DFT results

At the DFT (PBEsol) level, Ag2InScO4 (P-3m1) shows an elastic constant C33 of 340.3 GPa, an elastic constant C44 of 11.66 GPa and a Poisson's ratio (Hill average) of 0.376.
At the DFT (r2SCAN) level, KGdPo2 (P63/mmc) shows an elastic constant C33 of 42.90 GPa, an elastic constant C44 of 15.33 GPa, a largest spin moment on one atom of 7.048 μB, a Poisson's ratio (Hill average) of 0.252, a longitudinal speed of sound in a polycrystal of 2.666 km/s and a transverse speed of sound in a polycrystal of 1.536 km/s.
According to DFT (PBEsol), Zr3Pd2Zn (P4mm) has an elastic constant C33 of 166.5 GPa, an elastic constant C44 of 63.87 GPa, a Drude plasma energy (mean over directions) of 3.337 eV, a Drude plasma energy (in the basal plane) of 3.763 eV, a Drude plasma energy (along c) of 2.256 eV and a resistivity times mean free path, ρλ (mean over directions) of 14.43 10⁻¹⁶ Ω m².
According to hybrid DFT (HSE06), CsCdYF6 (P312) has an elastic constant C33 of 20.84 GPa, an elastic constant C44 of 8.21 GPa, a Poisson's ratio (Hill average) of 0.328, a longitudinal speed of sound in a polycrystal of 3.082 km/s, a transverse speed of sound in a polycrystal of 1.559 km/s and an elastic Debye temperature of 184.8 K.
At the DFT (PBEsol) level, Mo4InB2P (P-6m2) shows an elastic constant C33 of 343.2 GPa, an elastic constant C44 of 137.8 GPa, a Poisson's ratio (Hill average) of 0.264, a longitudinal speed of sound in a polycrystal of 6.527 km/s, a transverse speed of sound in a polycrystal of 3.698 km/s and an elastic Debye temperature of 512.1 K.
At the DFT (PBEsol) level, Sr4PtAu (P4/mmm) shows an elastic constant C33 of 67.28 GPa, an elastic constant C44 of 3.62 GPa, a Drude plasma energy (mean over directions) of 3.221 eV, a Drude plasma energy (in the basal plane) of 3.203 eV, a Drude plasma energy (along c) of 3.259 eV and a resistivity times mean free path, ρλ (mean over directions) of 23.16 10⁻¹⁶ Ω m².
At the DFT (PBEsol) level, MgCeCo2P2 (P-3m1) shows an elastic constant C33 of 234.0 GPa, an elastic constant C44 of 91.24 GPa, a Poisson's ratio (Hill average) of 0.259, a longitudinal speed of sound in a polycrystal of 6.139 km/s, a transverse speed of sound in a polycrystal of 3.501 km/s and an elastic Debye temperature of 474.9 K.
At the DFT (PBEsol) level, KRhTe2 (R-3m) shows an elastic constant C33 of 49.73 GPa, an elastic constant C44 of 20.23 GPa, a Poisson's ratio (Hill average) of 0.276, a longitudinal speed of sound in a polycrystal of 3.551 km/s, a transverse speed of sound in a polycrystal of 1.974 km/s and an elastic Debye temperature of 217.2 K.
According to BEEF-vdW, CsLaSe2O8 (P-3m1) has an elastic constant C33 of 19.64 GPa, an elastic constant C44 of 9.93 GPa, a Poisson's ratio (Hill average) of 0.317, a longitudinal speed of sound in a polycrystal of 3.006 km/s, a transverse speed of sound in a polycrystal of 1.555 km/s and an elastic Debye temperature of 182.2 K.
According to hybrid DFT (HSE06), SrVAsO6 (P312) has an elastic constant C33 of 136.8 GPa, an elastic constant C44 of 41.43 GPa, a Poisson's ratio (Hill average) of 0.314, a longitudinal speed of sound in a polycrystal of 6.386 km/s, a transverse speed of sound in a polycrystal of 3.327 km/s and an elastic Debye temperature of 476.5 K.
According to DFT (PBEsol), TiHfCN (P4mm) has an elastic constant C33 of 568.1 GPa, an elastic constant C44 of 176.9 GPa, a Poisson's ratio (Hill average) of 0.200, a longitudinal speed of sound in a polycrystal of 7.406 km/s, a transverse speed of sound in a polycrystal of 4.535 km/s and an elastic Debye temperature of 673.5 K. Measurements on TiHfCN (alloy, Fm-3m) find a Poisson's ratio of 0.21 (sound velocity).
According to DFT (PBEsol), SrBaNBr (R-3m) has an elastic constant C33 of 87.53 GPa, an elastic constant C44 of 24.86 GPa, a Poisson's ratio (Hill average) of 0.279, a longitudinal speed of sound in a polycrystal of 3.914 km/s, a transverse speed of sound in a polycrystal of 2.166 km/s and an elastic Debye temperature of 243.0 K.
At the DFT (PBEsol) level, In3PO7 (R3m) shows an elastic constant C33 of 216.3 GPa, an elastic constant C44 of 40.99 GPa, a Poisson's ratio (Hill average) of 0.401, a longitudinal speed of sound in a polycrystal of 5.231 km/s, a transverse speed of sound in a polycrystal of 2.125 km/s and an elastic Debye temperature of 297.9 K.
At the DFT (PBEsol) level, Ga3Al4P6Bi (R3m) shows an elastic constant C33 of 140.3 GPa, an elastic constant C44 of 23.50 GPa, a Poisson's ratio (Hill average) of 0.320, a longitudinal speed of sound in a polycrystal of 5.490 km/s, a transverse speed of sound in a polycrystal of 2.824 km/s and an elastic Debye temperature of 338.1 K.
According to DFT (r2SCAN), CaYZn2Ge2 (P-3m1) has an elastic constant C33 of 90.11 GPa, an elastic constant C44 of 39.57 GPa, a Poisson's ratio (Hill average) of 0.211, a longitudinal speed of sound in a polycrystal of 5.033 km/s, a transverse speed of sound in a polycrystal of 3.046 km/s and an elastic Debye temperature of 363.3 K.
At the hybrid DFT (HSE06) level, ScPt5P (P4/mmm) shows an elastic constant C33 of 384.4 GPa, an elastic constant C44 of 53.05 GPa, a Poisson's ratio (Hill average) of 0.348, a longitudinal speed of sound in a polycrystal of 4.537 km/s, a transverse speed of sound in a polycrystal of 2.189 km/s and an elastic Debye temperature of 294.4 K.